Crystal & Space group & System & expt. & Functional & Remark & Result \\
\hline
Zr4CuAl & P-6m2 & - & - & r²SCAN & - & volumetric mass density 6.32 g/cm³; formation energy with respect to competing phases 88 meV per atom; crystal binding energy relative to isolated atoms 5.22 eV per atom; total DOS at the Fermi energy 0.80 per eV per atom \\
PaVO5 & No. 57 & (031) slab & - & r²SCAN & - & surface formation energy 0.68 J/m2 \\
Ba6CeO8 & No. 225 & - & - & HSE06 & - & lattice thermal conductivity along the most conductive direction at room temperature from the Boltzmann transport equation with HSE06 1.60 W/m-K \\
V8Sn & No. 148 & (01-12) slab & - & GGA-PBEsol & - & workfunction 4.04 eV \\
Nb2C & No. 60 & (010) slab & - & r²SCAN & - & workfunction 3.33 eV \\
PdPtB & No. 43 & - & - & r²SCAN & - & magnetization M 0.00 μB/atom \\
Ta4BTe8 & No. 55 & - & volume 25.30 Å³/atom (diffraction) & r2SCAN+rVV10 & - & V/N 26.3 A^3/atom \\
NbSeSCl2 & No. 12 & carriers: electrons & - & HSE06 & - & HSE06 electron effective mass along the lightest direction 0.31 m_e; maximum eigenvalue of the electron effective mass tensor at the HSE06 level 8.82 m_e; assured m*_DOS,e (HSE06) 2.41 m_e; electron Fermi-surface complexity factor calculated with the HSE06 hybrid functional 5; assured Nv*K* for electrons (HSE06) 5; smallest HSE06-calculated vertical energy difference between the electron band and the next band near the CB edge 0.59 eV \\
double perovskite Ba2SmSbO6 & - & - & - & HSE06 & 4f levels left out & calculated E_gap 5.83 eV \\
Sr3Cu4Zn4 & No. 71 & (105) slab & - & r²SCAN & - & surface formation energy 0.81 J/m2 \\
SnV3O8 & P1 & - & - & Boltzmann equation in r2SCAN+U & without scattering by spins & ratio of maximum to minimum directional lattice thermal conductivity at room temperature from the Boltzmann transport equation with r2SCAN+U 1.40; lattice thermal conductivity along the least conductive direction at room temperature (BTE, r2SCAN+U) 8.06 W/m-K; κl,avg at room temperature from r²SCAN+U 10.2 W/m-K \\
GeSe2 & I-42d & - & - & r²SCAN & - & V/N 28.2 A^3/atom \\
Ti2O3 & No. 15 & - & Ti2O3 (R-3c): formation enthalpy -1520.8 kJ/mol (298 K) & r2SCAN+U & - & ΔHf -3.13 eV per atom \\
ilmenite-type CuVO3 & R-3 & - & - & Boltzmann equation in r2SCAN+U & - & κC/(κP + κC) at room temperature (r2SCAN+U phonon BTE) 15.00 %; ratio of maximum to minimum directional lattice thermal conductivity at room temperature from the Boltzmann transport equation with r2SCAN+U 1.90; lattice thermal conductivity along the least conductive direction at room temperature (BTE, r2SCAN+U) 2.20 W/m-K; mean relative phonon linewidth at room temperature (BTE, r2SCAN+U) 4.70 %; r2SCAN+U BTE lattice thermal conductivity κ_lat at room temperature, averaged over x, y and z 3.52 W/m-K \\
NaZr3N4 & No. 166 & - & - & r²SCAN & - & volumetric mass density 5.76 g/cm³; formation energy with respect to competing phases 23 meV per atom; crystal binding energy relative to isolated atoms 6.33 eV per atom; total DOS at the Fermi energy 0.17 per eV per atom \\
Pd4Au5 & No. 139 & - & - & r²SCAN & - & volumetric mass density 15.96 g/cm³; formation energy with respect to competing phases 10 meV per atom; crystal binding energy relative to isolated atoms 3.82 eV per atom; total DOS at the Fermi energy 0.41 per eV per atom \\
Ca3UO6 & P21/c & (011) surface & - & r²SCAN & - & ionization potential (IP) 4.46 eV \\
lanarkite-type Pb2MoO5 & - & - & - & the Bethe-Salpeter equation for an X-ray absorption spectrum (on r2SCAN's bands) & at one of O's 4 sites & σ_abs at the first O K-edge XAS peak (BSE) 2.89 Mb \\
RaAg2MnV2O8 & P-3 & - & - & Boltzmann equation in r2SCAN+U & - & κC/(κP + κC) at room temperature (r2SCAN+U phonon BTE) 33.71 %; mode-averaged phonon linewidth normalized by frequency at room temperature in r2SCAN with a Hubbard U correction 6.6 % \\
Ba6Ag2Zn & No. 69 & (153) slab & - & r²SCAN & - & surface formation energy 0.42 J/m2 \\
HfZrCu2Ga2 & P-6m2 & - & - & r²SCAN & - & product λ⟨ω²⟩ of EPC constant and mean square phonon frequency 53.7 meV²; logarithmic average phonon frequency ω_log in r2SCAN 15.6 meV \\
double perovskite Cs2NaInF6 & - & - & - & r²SCAN & - & K0 41 GPa \\
La2Ga2Ge3 & No. 12 & - & - & r²SCAN & - & ΔHf -0.67 eV per atom \\
CaCd2BeO4 & No. 121 & - & - & r2SCAN, harmonic & - & r2SCAN frequency of the lowest optical mode at Γ (negative values denote imaginary frequencies) 111 cm^-1; r2SCAN wavenumber of the highest optical mode at Γ excluding the non-analytical term 628 cm^-1; softest cell-doubling zone-boundary phonon in r2SCAN (imaginary frequencies given as negative) -26 cm^-1; largest imaginary phonon frequency (r2SCAN, given as negative, 0 if none) -26 cm^-1; upper limit of the r2SCAN phonon spectrum 730 cm^-1 \\